Computed values

With DD-r2SCANH, we obtain for SiO2 (silica) (P21/c) (-0.75% equibiaxial strain in (100)) a calculated lowest direct band-gap energy E_dir of 10.58 eV. As measured, unstrained SiO2 (P42/mnm) has an optical gap of 8.75 eV (single crystal, 290 K, optical absorption threshold).
Calculations on MnGaSi (P4/nmm) with PET-OMat-S (machine-learned potential) yield a V/N of 12 Å³/atom.
With DFT (PBEsol), we obtain for V2Rb2Br5Cl (Amm2) (remark: not the ground state) a V/N of 29 Å³/atom.
Calculations on GaNb (Cmcm) (-0.5% equibiaxial strain in (010)) with rSCAN yield an average Fermi velocity of 4.622 10⁵ m/s.
Calculations on GaNi2Ti3 (P4/mmm) (same cell size and shape as Sc3Ni2Ga) with AM05+SOC yield a net magnetization of 0.2 μ_B/atom.
With DFT-LDA, we obtain for WTa5 (P-3m1) a near-Fermi-level density of states (DOS, window half-width ≈ 0.2 eV) of 1.149 states/eV per atom.
With HSE06 hybrid DFT, we obtain for CoLa2Ba (R3m) a calculated band-gap energy of 0.0 eV.
With r2SCAN+D3(BJ), we obtain for 27R-silicon carbide a mean electronic dielectric constant ε_∞ of 6.616, a polarization-averaged long-wavelength refractive index of 2.572 and a n_e − n_o of 0.046. In the lab, SiC (3C, F-43m) shows an electronic permittivity of 6.52 (300 K). In the lab, SiC (moissanite, P63mc) shows a size of the birefringence of 0.043 (synthetic). In the lab, SiC (phase not stated) shows a refractive index of 2.6 (at 1550 nm).
With HSE06 hybrid DFT, we obtain for CuNi4Sc (F-43m) (under 2 GPa pressure) (remark: without LO-TO splitting) a highest phonon wavenumber at q = 0 (without LO–TO splitting) of 398 cm-1.
With HSE06 hybrid DFT, we obtain for Cs3HF2 (P-3m1) a calculated lowest direct band-gap energy E_dir of 4.588 eV.
With r2SCAN meta-GGA, we obtain for GaAuYHg (F-43m) a theoretical density of 11.17 g/cc, a mean nearest-neighbour distance of 2.994 Å, a length of lattice vector a of 6.915 Å and an average of the 8 shortest interatomic distances from the Hg site of 2.994 Å.
Calculations on Nb5Mo3 (Cmmm) (on the lattice of V5Mo3) with HSE06 hybrid DFT yield a calculated band-gap energy of 0.0 eV.
With DFT (PBEsol), we obtain for Rb2Sb2STe3 (P1) (remark: doubtful) a mean electronic dielectric constant ε_∞ of 8.521 and a polarization-averaged long-wavelength refractive index of 2.919.
With rVV10, we obtain for Bi2Sn2Te5 (P-3m1) a harmonic mean of the directional hole effective masses of 0.091 m₀, a G_Hill of 21.76 GPa, a VRH Young's modulus of 54.33 GPa, a c11 of 70.05 GPa and a c12 of 18.24 GPa.
Calculations on CsFrAt2 (P4/mmm) with HLE17 yield an electron band mass of 0.29 m₀.
With PET-OMAD-S (machine-learned potential), we obtain for Al2Ru (I4/mmm) (+2.25% [001] uniaxial strain) a strain-induced change in total energy of 3.888 meV atom⁻¹ and a uniaxial stress (tension positive) of 3.931 GPa.
With DFT (PBEsol), we obtain for ZnCd3S3Te (Pm) an electron band mass of 0.11 m₀.
Calculations on FeC2N2SeS (Cm) with r2SCAN meta-GGA (remark: not the ground state) yield a net magnetization of 0.6 μ_B/atom.
Calculations on GaBrI2 (P-1) (under 8 GPa pressure) with DFT-LDA yield a frequency of the lowest Γ-point optical mode (negative values denote imaginary frequencies) of 40.34 cm-1.
With r2SCAN meta-GGA, we obtain for Mo3V4Zr (P4/mmm) a theoretical density of 8.009 g/cc, a mean nearest-neighbour distance of 2.670 Å, a length of lattice vector a of 4.370 Å, a c-axis lattice parameter of 6.328 Å and an average of the 8 shortest interatomic distances from the Zr site of 2.757 Å.
Calculations on Ga2CuAgO4 (P-6m2) (under 1.5 GPa pressure) with HSE06 hybrid DFT yield a relative volume variation of -0.932 %.
With HSE06 hybrid DFT, we obtain for AlCo2Ta (Fm-3m) (-0.75% [110] uniaxial strain) (remark: without LO-TO splitting) a highest phonon wavenumber at q = 0 (without LO–TO splitting) of 325 cm-1.
With DFT (PBEsol), we obtain for TiRhZn (P-3m1) a frequency of the lowest Γ-point optical mode (negative values denote imaginary frequencies) of 105.0 cm-1, a phonon contribution to the basal-plane electrical resistivity at 300 K of 39.55 μΩ·cm, a phonon resistivity ρ_ph parallel to c at T = 300 K of 53.26 μΩ·cm, an electron-phonon coupling parameter of 0.388 and an electronic MFP λ_e (T = 300 K) of 4.816 nm.
Calculations on CsRbCd2Bi2 (P4mm) (on the lattice of CsRbMg2Bi2) with HSE06 hybrid DFT yield a calculated band-gap energy of 0.0 eV.
With WC, we obtain for CrB-type SrSi (Cmcm) a calculated band-gap energy of 0.0 eV.
With r2SCAN+SOC, we obtain for Ti3WC4 (I4/mmm) a V/N of 10 Å³/atom.
With vdW-DF3-opt2, we obtain for SeOCl2 (P21/m) a V/N of 24 Å³/atom.
With r2SCAN meta-GGA, we obtain for Y3PdAl3Si2 (P-62m) a length of lattice vector a of 6.873 Å, a c-axis lattice parameter of 4.263 Å, a theoretical density of 4.859 g/cc and a mean nearest-neighbour distance of 2.747 Å.
Calculations on Al2IrRu2Mo (I4mm) with HSE06 hybrid DFT (remark: doubtful) yield an E_mix (ref. MoIr3Al2 and MoRu3Al2, both P4/mmm) of -17.11 meV atom⁻¹.
Calculations on KRb2TeH (P4/mmm) (+2% [100] uniaxial strain) with r2SCAN+D3(BJ)-ATM yield a static ε_r of 11.
With DFT-LDA, we obtain for In3BP4 (Pmm2) (remark: doubtful: the gap is so narrow that the bands may be inverted) a harmonic mean of the directional hole effective masses of 0.140 m₀.
Calculations on InPt2Sc (Cmcm) with r2SCAN+D3(BJ)+SOC yield a near-Fermi-level density of states (DOS, window half-width ≈ 0.2 eV) of 0.422 states/eV per atom.